Q: What does DFT (PBEsol) give for a neutral Al vacancy in wurtzite AlN (P63mc) (36-atom cell) (remark: doubtful)?
A: The max. atomic spin moment m$_{s}$ is 0.534 μB.

Q: What does PBE+U give for a (001)-oriented rutile VO$_{2}$ surface (P4$_{2}$/mnm, no. 136) (t$_{film}$ = 7.0 Å)?
A: The max. atomic spin moment m$_{s}$ is 1.230 μB.

Task: estimate the r2SCAN+rVV10 result for brucite-type H$_{2}$FeO$_{2}$.
Answer: max. atomic spin moment m$_{s}$ 3.675 μB
In experiments on it, the ordered moment is 3.5 μB (for Fe, 10 K, neutron powder diffraction).

Q: What does HSEsol give for CrOCl (Pmmn, no. 59)?
A: The max. atomic spin moment m$_{s}$ is 2.464 μB.

Task: estimate the PBEsol+U result for V$_{2}$MnO$_{6}$ (C2/m, no. 12).
Answer: max. atomic spin moment m$_{s}$ 4.499 μB

Q: What does DFT (PBE) give for VZrTi$_{2}$O$_{8}$ (C222, no. 21)?
A: The max. atomic spin moment m$_{s}$ is 0.719 μB.

Task: estimate the DFT (PBE) result for SrCu2B2O6 (I4/mcm) (remark: not the ground state).
Answer: max. atomic spin moment m$_{s}$ 0.587 μB

Task: estimate the DFT-LDA result for a two-dimensional crystal of CrPS$_{4}$ (C2/m, no. 12) (1-layer).
Answer: max. atomic spin moment m$_{s}$ 2.896 μB